DFT results

At the PBEsol level, Mo1 Si8 Ti1 W2 (space group No. 47) shows a volume of 13 Å³/atom.

According to PBEsol, RaPdBr6 (space group R-3m) has a volume of 30 Å³/atom.

According to vdW-DF3-opt2, PtSSe (space group P-3m1) has a volume of 19 Å³/atom.

At the HISS level, ordered Cd₀.₇₅Hg₀.₂₅Se₀.₂₅Te₀.₇₅ (space group No. 160) shows a volume of 33 Å³/atom.

According to r²SCAN+rVV10+SOC, Br1 C3 N1 (space group No. 11) (3 GPa) has a volume of 15 Å³/atom.

According to PBEsol, Mg1 Se2 (space group No. 58) has a volume of 23 Å³/atom.

Experimentally, KCuC2 (P42/mmc) has a volume of 22.92 Å³/atom (diffraction). At the LDA+SOC level, KCuC2 (space group P4/mmm) shows a volume of 21 Å³/atom.

At the PET-OMat-S+D3(BJ) (machine-learned potential) level, Al2 Ga1 N3 (space group No. 129) (under biaxial strain of -1.2% in the (110) plane) shows a volume of 9 Å³/atom.

At the SCAN+rVV10 level, Ge3 Pd1 Sr1 (space group No. 42) shows a volume of 20 Å³/atom.

According to PBEsol, Sc2PtGa3 (space group P3m1) has a volume of 17 Å³/atom.

Experiment gives BiOCl (P4/nmm) a volume of 18.59 Å³/atom (diffraction). According to r²SCAN+D3(BJ), matlockite-type bismuth chloride oxide has a volume of 19 Å³/atom.

According to r2SCAN, B4 Fe1 W1 (space group No. 71) (remark: doubtful) has a volume of 8 Å³/atom.

At the r2SCAN level, Ge1 Pb2 S1 Se2 (space group No. 44) shows a volume of 27 Å³/atom.

According to HSE06, ZrCo2Ge (space group Immm) has a volume of 14 Å³/atom.

According to r²SCAN+rVV10, Se2 Te2 V1 Zr1 (space group No. 10) has a volume of 26 Å³/atom.

According to HSE06, SrPb4Se4S (space group Immm) has a volume of 29 Å³/atom.

According to r²SCAN+D3(BJ), ordered In₀.₅Al₀.₅Cl₃ (space group No. 5) (under biaxial strain of +0.5% in the (001) plane) has a volume of 25 Å³/atom.

According to PBEsol, In2 S1 Se2 (space group No. 109) has a volume of 33 Å³/atom.

According to r2SCAN, ordered Ga₀.₈Al₀.₂P₀.₈As₀.₂ (space group No. 44) (under biaxial strain of +1.6% in the (010) plane) has a volume of 21 Å³/atom.

According to r2SCAN, ZrAl3-type Pd₃In (uniaxially strained by +1% along [001]) has a volume of 16 Å³/atom.

At the PBEsol level, Ca4 Nb2 O9 (space group No. 176) shows a volume of 14 Å³/atom.

Experimentally, unstrained Sb2O3 (Fd-3m) has a volume of 17.10 Å³/atom (diffraction). At the PET-OMat-S+D3(BJ) (machine-learned potential) level, antimony(III) oxide (space group No. 14) (under biaxial strain of -1.2% in the (010) plane) shows a volume of 16 Å³/atom.

At the MACE-MPA-0 (machine-learned potential) level, Pb2Sn2Se3Te (space group Pmmm) shows a volume of 30 Å³/atom.

At the OFR2 level, Be5 Cu1 (space group No. 216) shows a volume of 8 Å³/atom.